Computed values

MgTe (space group Fm-3m) | DFT (r2SCAN) | calculated lowest direct band-gap energy E$_{dir}$ 2.865 eV [experiment: MgTe (F-43m): band gap = 3.6 eV]